Simulation summary

| Crystal | Space group | Theory | V/N [Å3/atom] | measured |
|---|---|---|---|---|
| Zn4MnSe5 | Cm | r2SCAN meta-GGA | 23.2 | - |
| Al2SnO5 | Cmcm, orthorhombic | r2SCAN meta-GGA | 10.9 | - |
| CF-type CaAl2O4 | - | r2SCAN meta-GGA | 9.4 | CaAl2O4 (P21/c): volume 12.76 Å³/atom (diffraction) |
| TiCl3 | C2/c, monoclinic | r2SCAN+U+rVV10 | 24.2 | volume 23.45 Å³/atom (diffraction) |
| K2LiAlH6 | R-3m, rhombohedral | r2SCAN meta-GGA | 12.1 | - |
| SrIrP | P213 | r2SCAN meta-GGA | 21.2 | - |
| MgHgSi2P4 | I-4 | r2SCAN meta-GGA | 21.0 | - |
| L12 NbRu3 | Pm-3m, cubic | r2SCAN meta-GGA | 14.5 | - |